First-principles data

| crystal | symmetry | case | measured | method | volume [Å³ per atom] |
|---|---|---|---|---|---|
| In<sub>2</sub>S<sub>3</sub> | R-3m, no. 166 | -1% strain applied along the [1-100] axis | unstrained In2S3 (R-3c): volume = 21.83 Å³/atom (diffraction) | PBE+D3(BJ) | 22.0 |
| ordered GeS<sub>0.5</sub>Se<sub>1.5</sub> | C2, no. 5 | under biaxial strain of +1.2% in the (001) plane | - | DFT-r2SCAN | 27.5 |